Calculations on cubic sodium sulphide (+2% biaxial strain in the (001) plane) with PBEsol on HSE06 bands + SOC yield a direction-averaged μe at 300 K of 77.88 cm2/V·s, an average electron mobility in the strained plane at 300 K of 78.07 cm2/V·s and an out-of-plane component of the electron mobility μn under in-plane strain (300 K) of 77.50 cm2/V·s.

Calculations on zinc-blende silicon carbide (+2% uniaxial strain along [001]) with PBEsol on HSE06 bands + SOC yield a direction-averaged μe at 300 K of 2269 cm2/V·s, an electron mobility along the stress direction at 300 K of 2941 cm2/V·s, an electron mobility μe at 300 K averaged over directions normal to the stress axis of 1933 cm2/V·s, a direction-averaged hole drift mobility at 300 K of 270.3 cm2/V·s, a 300 K mobility of holes in the loading direction of 237.8 cm2/V·s and an average hole mobility perpendicular to the stress at 300 K of 286.5 cm2/V·s. Measurements on unstrained SiC (F-43m) find an electron mobility of 800 cm²/(V s) (295 K, Hall mobility). Measurements on unstrained SiC (β (cubic), F-43m) find a hole mobility of 50 cm²/(V s).

With PBEsol on HSE06 bands + SOC, we obtain for ScInN2 (space group R3m, no. 160) (+2.25% uniaxial strain along [11-20]) a direction-averaged μe at 300 K of 818.7 cm2/V·s, an electron mobility along the stress direction at 300 K of 965.9 cm2/V·s, an electron mobility μe at 300 K averaged over directions normal to the stress axis of 745.1 cm2/V·s, a direction-averaged hole drift mobility at 300 K of 43.06 cm2/V·s, a 300 K mobility of holes in the loading direction of 35.91 cm2/V·s and an average hole mobility perpendicular to the stress at 300 K of 46.63 cm2/V·s.

Calculations on InAlO3 (space group R3m) with PBEsol on HSE06 bands + SOC yield a direction-averaged μe at 300 K of 314.9 cm2/V·s, a 300 K electron mobility parallel to the basal plane of 329.9 cm2/V·s, a μe,∥c (300 K) of 284.8 cm2/V·s, an average electron mobility in the strained plane at 300 K of 329.9 cm2/V·s and an out-of-plane component of the electron mobility μn under in-plane strain (300 K) of 284.8 cm2/V·s.

With PBEsol on HSE06 bands + SOC, we obtain for zinc-blende ZnS (+2.4% biaxial strain in the (001) plane) a direction-averaged μe at 300 K of 436.7 cm2/V·s, an average electron mobility in the strained plane at 300 K of 439.4 cm2/V·s, an out-of-plane component of the electron mobility μn under in-plane strain (300 K) of 431.3 cm2/V·s, a direction-averaged hole drift mobility at 300 K of 70.61 cm2/V·s, an in-plane averaged hole mobility μh (strained plane, T = 300 K) of 59.19 cm2/V·s and a μp normal to the strained plane at 300 K of 93.45 cm2/V·s. When unstrained ZnS (cubic, F-43m) is measured, the hole mobility is 0.001 m²/(V s), or 10 cm²/(V s) (298 K). When unstrained ZnS (zincblende, F-43m) is measured, the electron mobility is 0.014 m²/(V s) (293 K).

Calculations on hawleyite (cadmium sulphide) (-0.75% biaxial strain in the (111) plane) with PBEsol on HSE06 bands + SOC yield a direction-averaged μe at 300 K of 386.0 cm2/V·s, an average electron mobility in the strained plane at 300 K of 380.6 cm2/V·s, an out-of-plane component of the electron mobility μn under in-plane strain (300 K) of 396.9 cm2/V·s, a direction-averaged hole drift mobility at 300 K of 31.91 cm2/V·s, an in-plane averaged hole mobility μh (strained plane, T = 300 K) of 37.34 cm2/V·s and a μp normal to the strained plane at 300 K of 21.06 cm2/V·s. Experimentally, unstrained CdS (sphalerite, F-43m) has an electron mobility of 20 cm²/(V s). Experimentally, unstrained CdS (wurtzite, P63mc) has a hole mobility of 50 cm²/(V s) (300 K).

Calculations on w-boron nitride with PBEsol on HSE06 bands + SOC yield a direction-averaged μe at 300 K of 2219 cm2/V·s, a 300 K electron mobility parallel to the basal plane of 2047 cm2/V·s, a μe,∥c (300 K) of 2563 cm2/V·s, a direction-averaged hole drift mobility at 300 K of 456.5 cm2/V·s, a μh,ab (300 K) of 518.9 cm2/V·s and a hole mobility parallel to c at T = 300 K of 331.7 cm2/V·s. Experiment gives BN (F-43m) an electron mobility of 825 cm²/(V s) (295 K, Hall mobility, Hall effect). Experiment gives BN (cubic, F-43m) an electron mobility of 200 cm²/(V s) (300 K), a hole mobility of 500 cm²/(V s) (5e+18 carriers per cm³, Hall mobility, p-type) and a hole mobility of 500 cm²/(V s) (300 K, p-type, acceptor concentration 5e18 cm-3).

Calculations on InAl2BN4 (space group P-42m, no. 111) (+2% uniaxial strain along [001]) with PBEsol on HSE06 bands + SOC yield a direction-averaged μe at 300 K of 821.7 cm2/V·s, an electron mobility along the stress direction at 300 K of 648.9 cm2/V·s, an electron mobility μe at 300 K averaged over directions normal to the stress axis of 908.1 cm2/V·s, a direction-averaged hole drift mobility at 300 K of 162.3 cm2/V·s, a 300 K mobility of holes in the loading direction of 298.4 cm2/V·s and an average hole mobility perpendicular to the stress at 300 K of 94.28 cm2/V·s.

With PBEsol on HSE06 bands + SOC, we obtain for InGaN2 (space group P-4m2) a direction-averaged μe at 300 K of 2829 cm2/V·s, a 300 K electron mobility parallel to the basal plane of 2914 cm2/V·s, a μe,∥c (300 K) of 2657 cm2/V·s, an electron mobility along the stress direction at 300 K of 2657 cm2/V·s, an electron mobility μe at 300 K averaged over directions normal to the stress axis of 2914 cm2/V·s and a direction-averaged hole drift mobility at 300 K of 120.8 cm2/V·s.

With PBEsol on HSE06 bands + SOC, we obtain for zinc-blende aluminum arsenide (space group F-43m, no. 216) a direction-averaged μe at 300 K of 464.1 cm2/V·s, an average electron mobility in the strained plane at 300 K of 464.1 cm2/V·s, an out-of-plane component of the electron mobility μn under in-plane strain (300 K) of 464.1 cm2/V·s, a direction-averaged hole drift mobility at 300 K of 191.6 cm2/V·s, an in-plane averaged hole mobility μh (strained plane, T = 300 K) of 191.6 cm2/V·s and a μp normal to the strained plane at 300 K of 191.6 cm2/V·s. As measured, it has an electron mobility of 180 cm²/(V s) (cubic, 300 K) and a hole mobility of 105 cm²/(V s) (zincblende).

With PBEsol on HSE06 bands + SOC, we obtain for BeTe (space group F-43m) a direction-averaged μe at 300 K of 458.6 cm2/V·s, an electron mobility along the stress direction at 300 K of 458.6 cm2/V·s, an electron mobility μe at 300 K averaged over directions normal to the stress axis of 458.6 cm2/V·s, a direction-averaged hole drift mobility at 300 K of 619.5 cm2/V·s, a 300 K mobility of holes in the loading direction of 619.5 cm2/V·s and an average hole mobility perpendicular to the stress at 300 K of 619.5 cm2/V·s. In experiments on BeTe (F-43m), the hole mobility is 20 cm²/(V s) (zincblende, 298 K).

With PBEsol on HSE06 bands + SOC, we obtain for HfPtSi (space group F-43m) (-1.2% biaxial strain in the (001) plane) a direction-averaged μe at 300 K of 56.84 cm2/V·s, an average electron mobility in the strained plane at 300 K of 53.88 cm2/V·s, an out-of-plane component of the electron mobility μn under in-plane strain (300 K) of 62.77 cm2/V·s, a direction-averaged hole drift mobility at 300 K of 163.7 cm2/V·s, an in-plane averaged hole mobility μh (strained plane, T = 300 K) of 172.9 cm2/V·s and a μp normal to the strained plane at 300 K of 145.2 cm2/V·s.

Calculations on InAlPAs (space group Pmm2) (-0.5% biaxial strain in the (001) plane) with PBEsol on HSE06 bands + SOC yield a direction-averaged μe at 300 K of 372.4 cm2/V·s, an average electron mobility in the strained plane at 300 K of 306.2 cm2/V·s, an out-of-plane component of the electron mobility μn under in-plane strain (300 K) of 504.7 cm2/V·s, a direction-averaged hole drift mobility at 300 K of 277.8 cm2/V·s, an in-plane averaged hole mobility μh (strained plane, T = 300 K) of 316.0 cm2/V·s and a μp normal to the strained plane at 300 K of 201.2 cm2/V·s.

With PBEsol on HSE06 bands + SOC, we obtain for rock-salt CaS (space group Fm-3m) a direction-averaged μe at 300 K of 78.99 cm2/V·s, an average electron mobility in the strained plane at 300 K of 78.99 cm2/V·s and an out-of-plane component of the electron mobility μn under in-plane strain (300 K) of 78.99 cm2/V·s.

With PBEsol on HSE06 bands + SOC, we obtain for rhombohedral aluminium carbide (at 12 GPa) a direction-averaged μe at 300 K of 304.1 cm2/V·s, a 300 K electron mobility parallel to the basal plane of 374.3 cm2/V·s, a μe,∥c (300 K) of 163.6 cm2/V·s, a direction-averaged hole drift mobility at 300 K of 21.18 cm2/V·s and a μh,ab (300 K) of 26.75 cm2/V·s.

Calculations on zinc-blende BeS (space group F-43m) (+0.5% uniaxial strain along [110]) with PBEsol on HSE06 bands + SOC yield a direction-averaged μe at 300 K of 550.2 cm2/V·s, an electron mobility along the stress direction at 300 K of 641.1 cm2/V·s, an electron mobility μe at 300 K averaged over directions normal to the stress axis of 504.7 cm2/V·s, a direction-averaged hole drift mobility at 300 K of 156.5 cm2/V·s, a 300 K mobility of holes in the loading direction of 112.5 cm2/V·s and an average hole mobility perpendicular to the stress at 300 K of 178.6 cm2/V·s.

With PBEsol on HSE06 bands + SOC, we obtain for rutile stannic oxide (+1.5% biaxial strain in the (001) plane) a direction-averaged μe at 300 K of 348.3 cm2/V·s, an average electron mobility in the strained plane at 300 K of 299.4 cm2/V·s and an out-of-plane component of the electron mobility μn under in-plane strain (300 K) of 445.9 cm2/V·s. In the lab, unstrained SnO2 (rutile, P42/mnm) shows an electron mobility of 250 cm²/(V s).

With PBEsol on HSE06 bands + SOC, we obtain for rock-salt BaS (space group Fm-3m) (-1% biaxial strain in the (001) plane) a direction-averaged μe at 300 K of 43.28 cm2/V·s, an average electron mobility in the strained plane at 300 K of 43.39 cm2/V·s and an out-of-plane component of the electron mobility μn under in-plane strain (300 K) of 43.07 cm2/V·s.

With PBEsol on HSE06 bands + SOC, we obtain for ScAlN2 (space group P4/mmm, no. 123) (remark: doubtful) a direction-averaged μe at 300 K of 444.9 cm2/V·s, a 300 K electron mobility parallel to the basal plane of 636.9 cm2/V·s, a μe,∥c (300 K) of 60.96 cm2/V·s, an electron mobility along the stress direction at 300 K of 636.9 cm2/V·s, an electron mobility μe at 300 K averaged over directions normal to the stress axis of 348.9 cm2/V·s and a hole mobility parallel to c at T = 300 K of 112.1 cm2/V·s.

Calculations on GaAlN2 (space group R3m, no. 160) (+1% uniaxial strain along [1-100]) with PBEsol on HSE06 bands + SOC yield a direction-averaged μe at 300 K of 1366 cm2/V·s, an electron mobility along the stress direction at 300 K of 1385 cm2/V·s, an electron mobility μe at 300 K averaged over directions normal to the stress axis of 1356 cm2/V·s, a direction-averaged hole drift mobility at 300 K of 84.39 cm2/V·s, a 300 K mobility of holes in the loading direction of 51.64 cm2/V·s and an average hole mobility perpendicular to the stress at 300 K of 100.8 cm2/V·s. Measurements on Al0.5Ga0.5N (alloy, P63mc) find an electron mobility of 74 cm²/(V s) (film, 4.4e+18 carriers per cm³, n-type, Si-In co-doped). Measurements on Al0.5Ga0.5N (alloy, wurtzite, P63mc) find a hole mobility of 2.7 cm²/(V s) (film, 2.2e+17 carriers per cm³, p-type, Mg-doped, on AlN/sapphire template).

With PBEsol on HSE06 bands + SOC, we obtain for Al2AsSb (space group P-4m2) (-0.75% biaxial strain in the (001) plane) a direction-averaged μe at 300 K of 1443 cm2/V·s, an average electron mobility in the strained plane at 300 K of 1477 cm2/V·s and an out-of-plane component of the electron mobility μn under in-plane strain (300 K) of 1376 cm2/V·s.

Calculations on berndtite (tin(IV) sulfide) (space group P-3m1, no. 164) (-1% biaxial strain in the (0001) plane) with PBEsol on HSE06 bands + SOC yield a direction-averaged μe at 300 K of 74.48 cm2/V·s, an average electron mobility in the strained plane at 300 K of 80.93 cm2/V·s, an out-of-plane component of the electron mobility μn under in-plane strain (300 K) of 61.58 cm2/V·s, a direction-averaged hole drift mobility at 300 K of 12.24 cm2/V·s, an in-plane averaged hole mobility μh (strained plane, T = 300 K) of 7.551 cm2/V·s and a μp normal to the strained plane at 300 K of 21.62 cm2/V·s. Experiment gives unstrained SnS2 (P-3m1) an electron mobility of 50 cm²/(V s) (single crystal).

Calculations on Ga2AlN3 (space group P3m1, no. 156) with PBEsol on HSE06 bands + SOC yield a direction-averaged μe at 300 K of 1313 cm2/V·s, a 300 K electron mobility parallel to the basal plane of 1311 cm2/V·s, a μe,∥c (300 K) of 1318 cm2/V·s, a direction-averaged hole drift mobility at 300 K of 59.56 cm2/V·s, a μh,ab (300 K) of 81.75 cm2/V·s and a hole mobility parallel to c at T = 300 K of 15.17 cm2/V·s.

With PBEsol on HSE06 bands + SOC, we obtain for rock-salt strontium selenide (space group Fm-3m, no. 225) (+4.5% shear strain between [001] and [110]) a direction-averaged μe at 300 K of 53.36 cm2/V·s.

Calculations on InBN2 (space group P-4m2, no. 115) (+0.5% biaxial strain in the (001) plane) with PBEsol on HSE06 bands + SOC yield a direction-averaged μe at 300 K of 701.2 cm2/V·s, an average electron mobility in the strained plane at 300 K of 716.2 cm2/V·s, an out-of-plane component of the electron mobility μn under in-plane strain (300 K) of 671.2 cm2/V·s, a direction-averaged hole drift mobility at 300 K of 86.48 cm2/V·s, an in-plane averaged hole mobility μh (strained plane, T = 300 K) of 88.92 cm2/V·s and a μp normal to the strained plane at 300 K of 81.60 cm2/V·s.

With PBEsol on HSE06 bands + SOC, we obtain for zinc-blende gallium(III) phosphide (space group F-43m, no. 216) (at 1 GPa) a direction-averaged μe at 300 K of 286.4 cm2/V·s and a direction-averaged hole drift mobility at 300 K of 249.6 cm2/V·s. As measured, GaP (F-43m) at ambient pressure has a hole mobility of 150 cm²/(V s) (300 K, handbook's upper value for pure samples). As measured, GaP (zinc blende, F-43m) at ambient pressure has an electron mobility of 190 cm²/(V s) (300 K).

Calculations on wurtzite AlN (space group P63mc) (-0.5% biaxial strain in the (10-10) plane) with PBEsol on HSE06 bands + SOC yield a direction-averaged μe at 300 K of 756.2 cm2/V·s, an average electron mobility in the strained plane at 300 K of 689.6 cm2/V·s, an out-of-plane component of the electron mobility μn under in-plane strain (300 K) of 889.4 cm2/V·s, a direction-averaged hole drift mobility at 300 K of 69.64 cm2/V·s, an in-plane averaged hole mobility μh (strained plane, T = 300 K) of 89.88 cm2/V·s and a μp normal to the strained plane at 300 K of 29.18 cm2/V·s. As measured, unstrained AlN (P63mc) has an electron mobility of 426 cm²/(V s) and a hole mobility of 14 cm²/(V s) (298 K).

Calculations on AlBN2 (space group P-4m2, no. 115) (+1.5% biaxial strain in the (001) plane) with PBEsol on HSE06 bands + SOC yield a direction-averaged μe at 300 K of 597.7 cm2/V·s, an average electron mobility in the strained plane at 300 K of 698.6 cm2/V·s, an out-of-plane component of the electron mobility μn under in-plane strain (300 K) of 396.0 cm2/V·s, a direction-averaged hole drift mobility at 300 K of 81.08 cm2/V·s, an in-plane averaged hole mobility μh (strained plane, T = 300 K) of 91.30 cm2/V·s and a μp normal to the strained plane at 300 K of 60.64 cm2/V·s.

Calculations on MgZnO2 (space group P-4m2, no. 115) (+1.6% biaxial strain in the (100) plane) with PBEsol on HSE06 bands + SOC yield a direction-averaged μe at 300 K of 199.2 cm2/V·s, an average electron mobility in the strained plane at 300 K of 205.0 cm2/V·s and an out-of-plane component of the electron mobility μn under in-plane strain (300 K) of 187.7 cm2/V·s.

Calculations on zinc-blende ZnSe (space group F-43m) (at 2 GPa) with PBEsol on HSE06 bands + SOC yield a direction-averaged μe at 300 K of 848.1 cm2/V·s and a direction-averaged hole drift mobility at 300 K of 89.07 cm2/V·s. Experiment gives ZnSe (F-43m) a hole mobility of 28 cm²/(V s) (300 K, undoped). Experiment gives ZnSe (sphalerite, F-43m) at ambient pressure an electron mobility of 540 cm²/(V s) (298 K).

Calculations on rock-salt barium telluride (space group Fm-3m, no. 225) (+2% biaxial strain in the (110) plane) with PBEsol on HSE06 bands + SOC yield a direction-averaged μe at 300 K of 50.97 cm2/V·s, an average electron mobility in the strained plane at 300 K of 50.04 cm2/V·s and an out-of-plane component of the electron mobility μn under in-plane strain (300 K) of 52.82 cm2/V·s.

With PBEsol on HSE06 bands + SOC, we obtain for cristobalite-type boron phosphate (at 4 GPa) a direction-averaged μe at 300 K of 216.9 cm2/V·s and a 300 K electron mobility parallel to the basal plane of 216.4 cm2/V·s.